[PBE+rVV10L] VNbC2 (space group P4/mmm): volume = 10 Å^3/atom
[DFT (LDA)] tetragonal Fe3Ga (space group I4/mmm, no. 139) (remark: not the ground state): volume = 11 Å^3/atom; vs observed: Fe3Ga (Pm-3m): volume = 12.67 Å³/atom (diffraction)
[bond-order (force field)] Cd4SeTe3 (space group P3m1), +2% biaxial strain in the (0001) plane: volume = 33 Å^3/atom
[DFT (r2SCAN)] PaIr3 (space group Pm-3m), +2.4% biaxial strain in the (001) plane: volume = 17 Å^3/atom; vs observed: unstrained PaIr3 (Pm-3m): volume = 16.57 Å³/atom (diffraction)
[DFT (LDA)] trigonal Mo3Si5C8 (space group P3m1, no. 156): volume = 11 Å^3/atom
[DFT (PBE)] trigonal Au2GaAlO4 (space group P-3m1, no. 164): volume = 12 Å^3/atom
[PET-OMAD-S (machine-learned potential)] hexagonal Li2AuAgSn2 (space group P-6m2, no. 187), under biaxial strain of +2% in the (0001) plane: volume = 20 Å^3/atom
[MACE-MPA-0 (machine-learned potential)] rhombohedral Al3AsS3 (space group R3m, no. 160): volume = 20 Å^3/atom
[MACE-MPA-0 (machine-learned potential)] NaLiSi2 (space group Imm2), at 3 GPa (remark: doubtful: it relaxed to a cell whose proportions differ from the given one's by over 8%): volume = 21 Å^3/atom
[MACE-MPA-0 (machine-learned potential)] monoclinic PtPdNi2Ge4 (space group Pm, no. 6), under biaxial strain of +1.2% in the (001) plane: volume = 15 Å^3/atom
[PET-OMat-S (machine-learned potential)] hexagonal Zr5CuSn3 (space group P63/mcm, no. 193), uniaxial strain ∥ [0001]: +3%: volume = 22 Å^3/atom
[RPBE] cubic RbCdF3 (space group Pm-3m, no. 221), under biaxial strain of -2.25% in the (110) plane: volume = 19 Å^3/atom
[MACE-MPA-0 (machine-learned potential)] monoclinic TaNSe (space group P21/c, no. 14): volume = 15 Å^3/atom
[PET-OMat-S (machine-learned potential)] trigonal In2AlN3 (space group P3m1, no. 156): volume = 14 Å^3/atom
[DFT (PBEsol)] IrPtSi2 (space group P21/m): volume = 15 Å^3/atom
[DFT (LDA)] SnSi3O8 (space group C2): volume = 13 Å^3/atom